formula  space group  functional  G-modulus [GPa]  tensile modulus [GPa]  lateral contraction ratio ν  ρ$_{calc}$ [g cm⁻³]  B [GPa]  universal anisotropy factor A$_{U}$  experimental value
Mg$_{3}$RhPd$_{2}$  P-3m1, trigonal  r2SCAN  61.1  155  0.27  7.06  114  0.13  -
Ba$_{2}$CuWO$_{6}$  C2/m, monoclinic  r2SCAN  45.2  119  0.32  7.38  108  0.97  -
CaMg$_{4}$Zn$_{2}$  Cmmm, orthorhombic  r2SCAN  17.8  46.8  0.31  2.84  41.9  5.8  -
BaRhGa  P4/nmm, tetragonal  r²SCAN+rVV10  18.8  47.0  0.25  6.52  22.3  3.4  -
CrSi$_{2}$  Fddd, orthorhombic  r2SCAN  156  377  0.21  5.18  216  0.41  CrSi2 (C40, P6222): density 4910 kg/m³, or 4.91 g/cm³; CrSi2 (P6222): shear modulus 153.3 GPa (single crystal), Young's modulus 347 GPa, Poisson's ratio 0.18, bulk modulus 172 GPa (single crystal)
Ni5Ir4  I4/mmm  r2SCAN  131  338  0.29  15.9  261  0.51  -
Mn$_{13}$Fe$_{2}$  P-1, triclinic  r2SCAN  60.5  146  0.21  6.48  84.4  1.9  -
Ti$_{2}$AlC  R3m, rhombohedral  r2SCAN  118  279  0.18  4.03  145  0.02  Ti2AlC (211 MAX phase, P63/mmc): density 4.1 g/cm³; Ti2AlC (MAX phase, P63/mmc): Young's modulus 277 GPa, bulk modulus 144 GPa; Ti2AlC (P63/mmc): shear modulus 118.8 GPa (300 K, resonant ultrasound spectroscopy), Poisson's ratio 0.19 (polycrystal, ultrasonic speeds of sound)
Mn  P4132  r2SCAN  70.8  158  0.12  6.39  68.7  0.08  density 7.245 g/cm³ (β, 298 K); Mn (I-43m): shear modulus 76.5 GPa; Mn (α, I-43m): bulk modulus 120 GPa; Mn (α, complex cubic, I-43m): Young's modulus 200 GPa, Poisson's ratio 0.24
Ni$_{2}$RhZn$_{4}$  I4/mmm, tetragonal  r2SCAN  56.8  151  0.33  8.41  146  2.6  -
LaNbPO  P4/nmm, tetragonal  r2SCAN  41.4  109  0.32  6.11  98.9  1.2  -
SrFe$_{2}$O$_{4}$  P2$_{1}$/c, monoclinic  r²SCAN+U  32.3  85.6  0.33  4.33  80.5  0.22  -
Li$_{13}$In$_{3}$  Fd-3m, cubic  r2SCAN  18.6  43.9  0.18  2.46  22.8  1.3  -
Y6Mg23Cu  Fm-3m  r2SCAN  19.9  51.9  0.30  2.63  43.4  1.6  -
Ba$_{8}$PdO$_{2}$  C2/m, monoclinic  r²SCAN+rVV10  5.3  13.5  0.28  3.78  10.2  1.7  -
AgCuSe  C2/m  r2SCAN  15.1  39.2  0.30  6.93  25.0  3.3  AgCuSe (eucairite): density 7.5 g/cm³
Sr$_{2}$Bi$_{2}$O$_{2}$Te$_{3}$  C2/m, monoclinic  r²SCAN+rVV10  19.6  50.1  0.28  6.67  36.4  0.86  -
Sc(BF4)3  P63/m  r2SCAN  19.3  48.1  0.25  2.86  21.8  3.3  -
RhPt$_{4}$Cu$_{3}$  I4/mmm, tetragonal  r2SCAN  80.9  217  0.34  16.2  229  0.71  -
Ti$_{3}$GaC  Cmmm, orthorhombic  r2SCAN  81.7  207  0.27  5.21  148  0.50  -
HoWC$_{2}$  Pnma, orthorhombic  r2SCAN  126  318  0.26  12.1  221  0.08  -
V$_{2}$Mo$_{2}$Al  C2/m, monoclinic  r2SCAN  75.6  200  0.33  7.33  192  0.20  -
defect chalcopyrite CdIn2Se4  I-4  r²SCAN+rVV10  16.2  41.8  0.29  5.46  33.4  1.4  density 5.54 g/cm³ (β)
KPdHfF$_{7}$  Pnna, orthorhombic  r2SCAN  24.8  62.7  0.26  5.29  41.9  2.3  -
Cu$_{2}$HgGeTeSe$_{3}$  Cm, monoclinic  r²SCAN+rVV10  23.1  61.8  0.34  6.58  63.0  0.96  -
V4CP2  P-62m  r2SCAN  131  329  0.25  5.63  221  0.20  -
AgCd$_{2}$GaSe$_{2}$S$_{2}$  Cm, monoclinic  r²SCAN+rVV10  15.2  41.5  0.37  5.26  51.9  0.56  -
PdIrTe$_{4}$  P2/m, monoclinic  r²SCAN+rVV10  30.8  79.0  0.28  9.12  55.6  1.0  -
Sc2AuSi2  C2/m  r2SCAN  62.3  159  0.28  6.41  118  0.10  -
RbSO2Br  No. 59  r²SCAN+rVV10  5.6  15.0  0.34  3.25  15.6  5.4  -
KAg$_{2}$PS$_{4}$  I-42m, tetragonal  r2SCAN  14.9  39.9  0.34  3.79  38.0  1.1  -
tetragonal Mg$_{2}$CoH$_{5}$  -  r2SCAN  60.3  143  0.19  2.93  76.5  0.03  density 2.82 g/cm³